PaCo2Ge2 (I4/mmm)
functional: r2SCAN
volume: 15.8 A^3/atom

NpB$_{3}$ (R-3m, rhombohedral)
functional: PBE
volume: 11.6 A^3/atom

TlMgLu (F-43m, cubic)
functional: r2SCAN
volume: 27.3 A^3/atom

LaGdFeSi2 (C2/m)
functional: PBE
volume: 20.5 A^3/atom

Al$_{2}$O$_{2}$ClF (Pmmn, orthorhombic)
functional: r2SCAN+rVV10
volume: 12.1 A^3/atom

YSc4N5 (I4/mmm)
functional: r2SCAN
volume: 12.1 A^3/atom

MgMnVTe3 (Pmmn, orthorhombic)
functional: r2SCAN
volume: 24.7 A^3/atom

Rh$_{3}$Mg$_{2}$Y (P-3m1, trigonal)
functional: r2SCAN
volume: 16.5 A^3/atom

rock salt ScS (Fm-3m, cubic)
functional: r2SCAN+D4
volume: 17.5 A^3/atom
measured: volume 17.23 Å³/atom (diffraction)

BaP$_{2}$N$_{4}$ (I-4m2, tetragonal)
functional: r2SCAN
volume: 15.1 A^3/atom

WTa$_{3}$S$_{8}$ (Imm2, orthorhombic)
functional: r2SCAN+rVV10
volume: 19.0 A^3/atom

CoKCl$_{3}$ (Pm-3m, cubic)
functional: r2SCAN+U
volume: 23.4 A^3/atom

ordered Sr$_{0.5}$Ca$_{0.5}$FeO$_{3}$ (Cm, monoclinic)
functional: r2SCAN
volume: 10.9 A^3/atom

A15 Mo3Os (Pm-3n)
functional: PBE
volume: 15.5 A^3/atom
measured: volume 15.33 Å³/atom (diffraction)

NaZnAs (P4/nmm)
functional: r2SCAN
volume: 20.2 A^3/atom

YLiSe$_{2}$ (R-3m, rhombohedral)
functional: HSE06
volume: 23.0 A^3/atom

CuAlS2 (P3m1)
functional: r2SCAN
volume: 16.4 A^3/atom
measured: CuAlS2 (I-42d): volume 18.57 Å³/atom (diffraction)

ThIr3B2 (P6/mmm)
functional: r2SCAN
volume: 13.9 A^3/atom
measured: volume 13.84 Å³/atom (diffraction)

Cs2AgBiBr6 (Cmcm)
functional: HSEsol
volume: 35.3 A^3/atom

AlNaS$_{2}$ (I-42d, tetragonal)
functional: r2SCAN+rVV10
volume: 22.1 A^3/atom

TaEu$_{2}$K$_{3}$O$_{6}$ (C2/m, monoclinic)
functional: PBE
volume: 16.4 A^3/atom

YNb4N5 (R-3m), no spin
functional: r2SCAN
volume: 11.3 A^3/atom

LiFe3As2 (P4mm)
functional: PBE
volume: 13.7 A^3/atom

Be$_{12}$OsLa (Fm-3c, cubic)
functional: r2SCAN+rVV10
volume: 11.1 A^3/atom